Calculations on Zn4Mg6Sr (space group P-6m2) with MACE-MPA-0 (machine-learned potential) (remark: without LO-TO splitting) yield a highest optical phonon frequency at Γ of 240 1/cm.
With GGA-PBEsol, we obtain for PtCoLa2C (space group P4/mmm) (lattice parameters set to La2CoAuC values) an elastic constant C33 of 291.3 GPa, an elastic constant C44 of 15.24 GPa, a maximum site-projected spin moment of 0.000 μ_B, a polycrystalline Poisson's ratio ν (Hill average) of 0.336, a longitudinal sound speed in the polycrystalline material of 4.052 km s⁻¹ and a polycrystalline transverse sound velocity of 2.013 km s⁻¹.
Calculations on Ti6CuCo5 (space group Cmmm) with BLYP yield a DOS within ~0.4 eV of EF of 1.148 states/eV per atom, an electron spin polarization in an energy window around EF of 9.07 % and a maximum site-projected spin moment of 0.694 μ_B.
With PET-MAD-S 1.6 (machine-learned potential), we obtain for BaLa3Te4 (space group Cmmm) a modulus of rigidity (Hill average) of 17.30 GPa, a polycrystalline Young's modulus (Hill) of 46.34 GPa, a polycrystalline Poisson's ratio ν (Hill average) of 0.339, a longitudinal sound speed in the polycrystalline material of 3.390 km s⁻¹, a polycrystalline transverse sound velocity of 1.673 km s⁻¹ and an elastic Debye temperature θD of 169.8 K.
Calculations on Zn2GdSiGe (space group P4/nmm) with LDA yield a net magnetic moment μ of 1.38 μ_B/atom.
Calculations on Nb3GaC2 (space group P63/mmc) with AM05 yield a DOS within ~0.4 eV of EF of 0.311 states/eV per atom.
Calculations on LaAgTiO4 (space group P4/nmm) (at 9 GPa) with r²SCAN yield an electron band mass of 0.69 m_0.
Calculations on Fe5Pt4Ni (space group Pmmm) with r²SCAN yield a net magnetic moment μ of 1.75 μ_B/atom.
With r²SCAN, we obtain for GeSi13 (space group Cm) (under uniaxial strain of -1.6% in the [010] direction) a distance from germanium to the furthest atom in its first coordination sphere of 2.396 Å and an average lateral strain of 0.318 %.
When unstrained C6H11NO2 (P-1) is measured, the volume is 8.07 Å³/atom (293 K, diffraction). With PET-MAD-S 1.6+D3(BJ) (machine-learned potential), we obtain for C6H11NO2 (space group P-1) (under uniaxial strain of +1% in the [010] direction) a cell volume per atom of 7.7 Å³/atom.
Experimentally, unstrained VTa2O6 (P42/mnm) has a volume of 11.05 Å³/atom (diffraction). Calculations on trirutile VTa2O6 (under biaxial strain of +2% in the (001) plane) with MACE-MPA-0 (machine-learned potential) (remark: not the ground state) yield a cell volume per atom of 12.3 Å³/atom.
Calculations on dicobalt trioxide (space group Ia-3) with GGA-PBEsol yield a bulk modulus K of 260 GPa.